First-principles data

crystal  space group  system  method  result  experiment
Al5P3Se3  Pmm2, no. 25  -  HSE  formation energy per atom -0.85 eV/atom  -
C15 CaPd2  Fd-3m  (100) surface  r²SCAN  vacuum work function 3.43 eV  -
BiSe2  C2/m, no. 12  -  HSE06+D3  calculated Eg^dir 1.25 eV; ρ_calc 7.91 g/cm³; E_compound − E_competing phases -1 meV/atom  -
Hf2N2O  P1, no. 1  -  r2SCANh  formation energy per atom -2.50 eV/atom  -
HfTe5  Cmcm, no. 63  -  r2SCAN+rVV10  hyperbolic bandwidth 0.00 eV; C* value in CIELAB colour space 9; lightness in CIE L*a*b* colour space 71; a* 4; b* value 8; solar absorptance of a flat surface 53 %  -
perovskite BaHfS3  -  -  HSE  calculated Eg^dir 2.04 eV  -
CaCu2O2  Pnma  (100) surface  r²SCAN  surface energy γ 0.93 J/m2  -
CaSc2Te4  P2/m, no. 10  -  r2SCAN's bands fitted to HSE06's (with spin-orbit coupling)  band-gap energy of the bands employed, from HSE06 with spin-orbit coupling (SOC) 0.54 eV  -
Er3STl(001)  Pnma, no. 62  -  r²SCAN  surface energy γ 1.12 J/m2  -
P2S6SbTl  P21, no. 4  -  HSE  calculated Eg^dir 2.68 eV  band gap = 2.34 eV (powder, diffuse reflectance)
LiTe6Zr3  P-3m1, no. 164  -  rev-vdW-DF2  volume per atom 27.8 Å³/atom  -
Ca2O8P2Sr  R-3m, no. 166  -  DD-RSH-CAM with spin-orbit coupling  calculated Eg^dir − Eg (DD-RSH-CAM) 0.00 eV  -